When TiTaRu2 (space group P4/mmm) (under 2 GPa) is calculated with DFT-PBEsol (remark: without LO-TO splitting), the highest Γ-point phonon frequency is 278 cm-1. We ran PET-MAD-S 1.6 (machine-learned potential) on ordered Mg0.5Zn0.5Se (space group R-3m) (remark: without LO-TO splitting) and found that its highest Γ-point phonon frequency is 276 cm-1. When ordered Hf0.25Zr0.75S2 (space group Cmmm) is calculated with MACE-MPA-0 (machine-learned potential) (remark: doubtful: it relaxed to a cell whose proportions differ from the given one's by over 8%; without LO-TO splitting), the highest Γ-point phonon frequency is 292 cm-1. When NaCaAsO4 (space group Pnma) (+1.5% biaxial strain in the (001) plane) is calculated with PET-OMat-S (machine-learned potential) (remark: without LO-TO splitting), the highest Γ-point phonon frequency is 833 cm-1. We ran DFT-PBE on AgZr2 (space group I4/mmm) (remark: without LO-TO splitting) and found that its highest Γ-point phonon frequency is 197 cm-1. We ran GFN1-xTB (tight binding) on rock-salt AlAs (space group Fm-3m) (remark: without LO-TO splitting) and found that its highest Γ-point phonon frequency is 230 cm-1. Experiment gives AlAs (zinc blende, F-43m) a highest zone-centre phonon of 363 cm⁻¹ (Raman). When La2PtCdGe2 (space group P-6m2) is calculated with PET-OMAD-S (machine-learned potential) (remark: without LO-TO splitting), the highest Γ-point phonon frequency is 221 cm-1. When lanthanum yttrium oxide (space group P3m1) is calculated with MACE-MPA-0+D3(BJ) (machine-learned potential) (remark: without LO-TO splitting), the highest Γ-point phonon frequency is 467 cm-1. When KBiO2 (space group R-3m) is calculated with DFT-PBE (remark: without LO-TO splitting), the highest Γ-point phonon frequency is 383 cm-1. We ran MACE-MPA-0 (machine-learned potential) on LiSbHf2O6 (space group I-42m) (remark: without LO-TO splitting) and found that its highest Γ-point phonon frequency is 802 cm-1. We ran r2SCAN+D3(BJ) on Ga2TeSe (space group P-6m2) (at 2 GPa) (remark: without LO-TO splitting) and found that its highest Γ-point phonon frequency is 309 cm-1. When BaPd2P2 (space group P4/mmm) (under 2 GPa) is calculated with DFT-PBE (remark: without LO-TO splitting), the highest Γ-point phonon frequency is 320 cm-1. When LiCaPb2 (space group F-43m) is calculated with MACE-MPA-0 (machine-learned potential) (remark: without LO-TO splitting), the highest Γ-point phonon frequency is 195 cm-1. We ran MACE-MPA-0 (machine-learned potential) on Li2SnN2 (space group P-3m1) (remark: without LO-TO splitting) and found that its highest Γ-point phonon frequency is 514 cm-1. We ran SevenNet-l3i5+D3(BJ) (machine-learned potential) on ordered GaTe0.25Se0.5S0.25 (space group P3m1) (remark: without LO-TO splitting) and found that its highest Γ-point phonon frequency is 285 cm-1. When zinc oxide (space group P4/nmm) is calculated with r2SCAN+rVV10 (remark: without LO-TO splitting), the highest Γ-point phonon frequency is 592 cm-1. As measured, ZnO (P63mc) has a highest zone-centre phonon of 552 cm⁻¹ (the silent B1 mode, at 10 K, by inelastic neutron scattering, on a single crystal).